1. Y6Bi3TeSe2 (C2/m), (010) surface, 19.2 Å film: HSE06 hybrid DFT computed bandgap energy 0.0 eV
2. Hf3PtS8 (P2/m), sheet, 2L: r2SCAN+D3(BJ) harmonic mean of the directional hole effective masses 0.500 m₀
3. Li2UTe3(010) surface (C2/m), 12.7 Å thick: DFT (PBEsol) E_surf 0.9 J m⁻²
4. Hf2PdAu3 (P4mm), (110) surface, 4.9 Å film: r2SCAN+rVV10+SOC work function φ 4.7 eV
5. Fe5O8 (C2/m), (110) surface, 4.8 Å film: PBEsol+DMFT computed bandgap energy 0.0 eV
6. CaPt3B (P4mm): r2SCAN meta-GGA lattice constant a 3.988 Å, cell length c 4.937 Å
7. GaO, (110) film, about 9 Å thick, with Al for the outermost Ga: HSE03 (remark: doubtful: this k-mesh is coarse for a metal) work function φ 4.8 eV
8. HfSnO4 (I-4m2): LAK computed largest gap near EF 4.016 eV, computed ε(lowest unoccupied) − ε(highest occupied) 4.016 eV
9. ordered NbNiGe0.5Si0.5 (P4mm), Ta_Nb defect (next to 4 Ge, 4 Nb, 4 Ni and 1 Si), site fraction 1/8: BEEF-vdW N(E) within ~0.4 eV of EF 0.716 states/eV per atom
10. PdPS (Pbcn), sheet, 2L: r2SCAN+rVV10 ionization energy 5.9 eV
11. Ag2CuSnSe4 (I-4), neutral Cu_Sn defect, 32-atom supercell, referenced to the pure elements: DFT-LDA (remark: doubtful: it includes the strain energy of another functional's geometry) E_form 1.9 eV
12. V2ZnN (P6_3/mmc): PET-MAD-S 1.6 (machine-learned potential) second-order elastic constant C44 104.2 GPa, Poisson's ratio from the Hill-averaged bulk and shear moduli 0.257, longitudinal wave speed cL in a polycrystal 6.341 km/s, polycrystalline shear wave velocity 3.624 km/s, Debye temperature ΘD from the average sound velocity 531.1 K
13. ordered Pt2Ge0.2Si0.8 (C2/m): HSE06 hybrid DFT E_form -0.8 eV atom⁻¹
14. tetradymite-type Sb2SeTe2 (R-3m), Si substituting for Sb, 1 in 14: HSE06+D3(BJ) (remark: doubtful) computed largest gap near EF 0.342 eV, computed ε(lowest unoccupied) − ε(highest occupied) 0.000 eV; vs experimental value: undoped Sb2SeTe2 (R-3m): band gap = 0.34 eV (296 K, optical transmission)
15. ordered In0.5Al0.5P (Cm), As_P defect (site 1 of 6), site fraction 1/18: DFT (PBEsol) computed largest gap near EF 1.375 eV, computed ε(lowest unoccupied) − ε(highest occupied) 1.375 eV; vs experimental value: In0.5Al0.5P (alloy, F-43m): smallest direct gap = 2.61 eV (film, 6e+17 carriers per cm³, p-type cladding layer in laser structure, photoreflectance)
16. PtPd5GeSi2 (Amm2): r2SCAN+SOC (remark: doubtful: it includes the strain energy of another functional's geometry) E_form -0.6 eV atom⁻¹